Cu5Si (space group C2/m) (in the Cu5Ge lattice) was studied in DFT (PBEsol), where its N(E) within ~0.2 eV of EF equals 0.300 states/eV per atom.
Within MS1, PdZr2Si2 (space group Immm) (+2% [010] uniaxial strain) is found to have a N(E) within ~0.2 eV of EF of 0.560 states/eV per atom, a strain energy Es of 4.255 meV per atom and a longitudinal stress in uniaxial tension (+) or compression (−) of 4.036 GPa.
Within hybrid DFT (HSE06), Ga4Ta2Sc (space group I4/mmm) is found to have a N(E) within ~0.2 eV of EF of 0.286 states/eV per atom, a Hill-averaged shear modulus GH of 83.00 GPa, a VRH Young's modulus of 207.2 GPa, a c11 of 215.7 GPa, a c12 of 116.6 GPa and a c13 of 69.21 GPa.
Within r2SCAN+rVV10, CrMoCN (space group P3m1) is found to have a N(E) within ~0.2 eV of EF of 0.501 states/eV per atom and a mean Fermi velocity ⟨vF⟩ of 4.091 10⁵ m/s.
IrRe3 (space group Pm-3m) was studied in DFT-LDA, where its N(E) within ~0.2 eV of EF equals 0.726 states/eV per atom and its mean Fermi velocity ⟨vF⟩ equals 5.673 10⁵ m/s.
Within DFT (PBEsol), Au2BaGe (space group P6_3/mmc) is found to have a N(E) within ~0.2 eV of EF of 0.440 states/eV per atom.
BiIn2Ni2Co2Sb (space group Pm) was studied in DFT (r2SCAN), where its N(E) within ~0.2 eV of EF equals 0.585 states/eV per atom.
beta-brass (CuZn) (space group Pm-3m) (+1.5% biaxial strain in the (111) plane) was studied in DFT (r2SCAN), where its N(E) within ~0.2 eV of EF equals 0.238 states/eV per atom, its mean Fermi velocity ⟨vF⟩ equals 13.43 10⁵ m/s, its strain energy Es equals 4.126 meV per atom and its mean in-plane stress (negative in compression) equals 3.871 GPa.
Within rVV10, Bi2Te3-type In2Te3 (shear strain of +2.25% between the [1-100] and [11-20] directions) is found to have a N(E) within ~0.2 eV of EF of 0.317 states/eV per atom, a strain energy Es of 1.023 meV per atom and a tangential stress of 0.445 GPa.
Within PBEsol+SOC, InAuNiPd (space group Pmmm) is found to have a N(E) within ~0.2 eV of EF of 0.275 states/eV per atom.
InRhCe (space group P-62m) (+0.75% equibiaxial strain in (0001)) was studied in DFT (PBEsol), where its N(E) within ~0.2 eV of EF equals 1.555 states/eV per atom, its strain energy Es equals 0.366 meV per atom and its mean in-plane stress (negative in compression) equals 0.697 GPa.
Within AM05, MoNi2Ag (space group P4/mmm) is found to have a N(E) within ~0.2 eV of EF of 0.703 states/eV per atom and a mean Fermi velocity ⟨vF⟩ of 4.251 10⁵ m/s.
Within DFT (PBEsol), AgCu2 (space group P6_3/mmc) is found to have a N(E) within ~0.2 eV of EF of 0.259 states/eV per atom.
Within DFT (PBEsol), SrPdCu4 (space group P-6m2) (+0.75% biaxial strain in the (0001) plane) (remark: doubtful: the k-mesh, or the interpolation on it, may be too coarse) is found to have a N(E) within ~0.2 eV of EF of 0.291 states/eV per atom.
Within DFT (PBEsol), In3Au4Sb3 (space group P3m1) (+1% equibiaxial strain in (0001)) is found to have a N(E) within ~0.2 eV of EF of 0.370 states/eV per atom, a strain energy Es of 1.376 meV per atom and a mean in-plane stress (negative in compression) of 0.977 GPa.
Within OFR2, Co2FeSi (space group P4/mmm) is found to have a N(E) within ~0.2 eV of EF of 0.471 states/eV per atom, a mean Fermi velocity ⟨vF⟩ of 3.735 10⁵ m/s, a spin polarisation in the vicinity of the Fermi level of -23.51 % and a largest atomic spin magnetic moment of 2.750 μB. In the lab, Co2FeSi (L2_1 full Heusler, Fm-3m) shows an ordered moment of 2.6 μB (for Fe, 300 K, XMCD at L2).
ZnLaCa (space group I4mm) was studied in DFT-LDA, where its N(E) within ~0.2 eV of EF equals 0.812 states/eV per atom and its mean Fermi velocity ⟨vF⟩ equals 2.920 10⁵ m/s.
Within DFT (r2SCAN), CoIr2Mo (space group Cmcm) ((001)-plane biaxial strain: +1.5%, cell clamped out of plane) is found to have a N(E) within ~0.2 eV of EF of 0.888 states/eV per atom, a strain energy Es of 13.79 meV per atom and a mean in-plane stress (negative in compression) of 10.65 GPa.
Within rev-vdW-DF2, MoNbS4 (space group P2/m) is found to have a N(E) within ~0.2 eV of EF of 0.547 states/eV per atom.
Within DFT (r2SCAN), MnRuIr4 (space group P2/m) is found to have a N(E) within ~0.2 eV of EF of 0.819 states/eV per atom, a spin polarisation in the vicinity of the Fermi level of 17.83 % and a largest atomic spin magnetic moment of 3.472 μB.
Within r2SCAN+D3(BJ)-ATM, InSr (space group Pm-3m) is found to have a N(E) within ~0.2 eV of EF of 0.531 states/eV per atom, a mean Fermi velocity ⟨vF⟩ of 8.236 10⁵ m/s and a ΔE (vs. R-3m phase) of -100.8 meV per atom.
PtIrBa2Se6 (space group Fm-3m) (at p = 4 GPa) was studied in DFT (PBEsol), where its N(E) within ~0.2 eV of EF equals 1.012 states/eV per atom.
IrFe3 (space group P4/mmm) (+2.4% equibiaxial strain in (001)) was studied in PBEsol+SOC, where its N(E) within ~0.2 eV of EF equals 0.776 states/eV per atom, its largest atomic spin magnetic moment equals 2.716 μB and its maximum absolute m_orb over all atomic sites equals 0.102 μB.
Zn5Au (space group F-43m) was studied in DFT-LDA, where its N(E) within ~0.2 eV of EF equals 0.338 states/eV per atom.